revTPSS gives frankdicksonite (BaF₂) (under biaxial strain of -3% in the (110) plane) a strain energy Es of 14.10 meV atom⁻¹ and an average of the two in-plane principal stresses (tension taken as positive) of -3.162 GPa. r2SCAN+SOC gives a sheet of WSSe (+2% biaxial strain in its plane) a calculated energy band gap of 1.29 eV. When Si0.5Ge0.5 (diamond-type random alloy, Fd-3m) is measured, the highest zone-centre phonon is 490 cm⁻¹ (film, 300 K, Raman scattering). BLYP predicts that wurtzite Si₀.₅Ge₀.₅ ([112̄0] axis strained uniaxially by -1.2%) (remark: without LO-TO splitting) has a maximum zone-center phonon frequency (no LO-TO splitting) of 387 cm⁻¹. DFT-HSE06 gives a two-dimensional crystal of ordered GaTe₀.₅Se₀.₅ (remark: doubtful) a CBM depth below vacuum of 3.67 eV. DFT-PBE predicts that cubic Zn₃P₂ (zinc phosphide) in Pn3̄m has a N(E) within ~0.2 eV of EF of 0.124 states/eV per atom. DFT-r2SCAN predicts that monoclinic MgMn₃Zn₄O₈ (magnesium manganese zinc oxide) in Cm has a largest local spin magnetic moment μ_spin of 4.440 μB. In experiments on CaF2 (Fm-3m), the volume is 13.59 Å³/atom (diffraction). DFT-PBE gives tetragonal CaF₂ (calcium fluoride) in P4₂/mnm a cell volume per atom of 16.4 Å3/atom. DFT (LDA) predicts that orthorhombic TiTaCo₂Si₂ (titanium tantalum cobalt silicide) in Pmn2₁ ([001] axis strained uniaxially by +1.5%) has a N(E) within ~0.4 eV of EF of 0.652 states/eV per atom. MACE-MPA-0+D3(BJ) (machine-learned potential) gives trigonal ordered MoSe₁.₅Te₀.₅ in P3m1 ([112̄0] axis strained uniaxially by -1%) a cell volume per atom of 21.2 Å3/atom. r2SCAN+rVV10 gives hexagonal SnWTe₄ (tin tungsten telluride) in P6̄m2 a N(E) within ~0.2 eV of EF of 0.346 states/eV per atom. DFT-PBE gives monoclinic Al₆S₇ (aluminum sulfide) in P2₁/m a formation energy per atom of -0.81 eV/atom. DFT-PBEsol predicts that monoclinic ZrTa₃WC₅ (zirconium tantalum tungsten carbide) in Cm ((010) biaxial strain, ε∥ = +1.5%, ε⊥ = 0) has a N(E) within ~0.2 eV of EF of 0.324 states/eV per atom, a strain energy Es of 11.42 meV atom⁻¹ and an average of the two in-plane principal stresses (tension taken as positive) of 10.69 GPa.